DFT results

melilite-type CoSr2Ge2O7 / r2SCAN+U, with HSE06's ε∞ / static dielectric constant κ: 9
Zn2TeSe (space group I-42d) / HSE06 / theoretical minimum vertical gap between the valence and conduction bands: 2.13 eV / mass per unit volume: 5.40 g/cc / ΔE vs. competing phases: 15 meV per atom [expt.: ZnSe0.5Te0.5 (alloy, F-43m): band gap = 2.3 eV]
Al2GeTe (space group I-42d) / HSE06 / static dielectric constant κ: 12
ZnLiAsO4 (space group Imma) / r²SCAN / shear modulus: 62 GPa / Young's modulus of elasticity: 158 GPa
HgTeI (space group C2/m) / r2SCAN+rVV10 / lowest Γ-point optical vibrational wavenumber: 21 cm⁻¹ / maximum phonon frequency ω_max at Γ (with NAC): 170 cm⁻¹
CuCr2Se4 (space group Fd-3m) / r²SCAN / mass per unit volume: 5.75 g/cc / ΔE vs. competing phases: -39 meV per atom / atomization energy per atom: 3.71 eV per atom / density of states at the Fermi energy: 0.34 per eV per atom [expt.: density = 5.818 g/cm³ (spinel, ceramic, X-ray density)]
PbAgY (21-31) surface (space group P-62m) / r²SCAN / E_surf: 1.0 J/m2
GaMgCuSe3 (space group Cm) / r2SCAN+rVV10 / bulk elastic modulus: 63 GPa
GaTe (space group R3m) / HSE06+D3 / theoretical minimum vertical gap between the valence and conduction bands: 1.33 eV / theoretical band gap in the presence of spin-orbit coupling: 0.54 eV / mass per unit volume: 5.71 g/cc / ΔE vs. competing phases: 6 meV per atom [expt.: GaTe (C2/m): band gap = 1.8 eV (0 K); GaTe (P63/mmc): smallest direct gap = 1.45 eV (film, optical transmission); GaTe (monoclinic, C2/m): density = 5.44 g/cm³]
Y5Ge2Sb2 (space group Cmce) / r²SCAN / bulk elastic modulus: 67 GPa
Zn4Pt2Y (301) surface (space group P4_2/mnm) / r²SCAN / work function: 3.9 eV
Ba2TiO4 (space group P21/c) / HSE06 / theoretical electronic band gap: 5.7 eV
rock-salt ScSb (space group Fm-3m) / r²SCAN / volume per atom: 25 A^3/atom [expt.: volume = 25.14 Å³/atom (diffraction)]
NbScB3 (space group Cmcm) / anisotropic Eliashberg theory in r2SCAN / r2SCAN superconducting critical temperature from the anisotropic Eliashberg equations with any spin–orbit coupling (SOC) correction applied: 0.2 K
BeCu2GeS4 (213) surface (space group I-4) / r²SCAN (remark: may be polar) / E_surf: 0.7 J/m2
BeHg3S4 (space group I-42m) / DD-RSH-CAM with spin-orbit coupling / theoretical electronic band gap: 1.6 eV